Simulation summary

## trigonal BaZnO2 (P3121, No. 152)
r2SCAN, at 300 K with vibrations results
mean atomic volume at room temperature (r²SCAN, lattice vibrations included): 16.99 Å³ per atom
experiment: volume 17.00 Å³/atom (diffraction)

## cubic Ca3NF3 (Pm-3m, No. 221)
a learned potential, harmonic, on a structure that the potential relaxed and DFT didn't results
lowest Γ-point optical phonon frequency from a machine-learned potential (negative if imaginary): 149 cm^-1
MLIP highest zone-center phonon frequency without the non-analytical correction: 409 cm^-1
lowest phonon frequency at cell-doubling wavevectors from a machine-learning potential (negative if imaginary): 102 cm^-1
imaginary soft-mode frequency from an ML potential (most negative value, 0 if none): 0 cm^-1
maximum phonon frequency (machine-learning potential): 565 cm^-1
first moment of the normalised phonon DOS from a machine-learned potential: 260 cm^-1

## monoclinic Cu2SiTe3 (Cc, No. 9)
r2SCAN+rVV10 results
shear modulus of elasticity: 29 GPa
modulus of elasticity: 75 GPa

## trigonal Bi8Se7 (P-3m1, No. 164)
r2SCAN+rVV10 results
average volume per atom: 30.3 Å³ per atom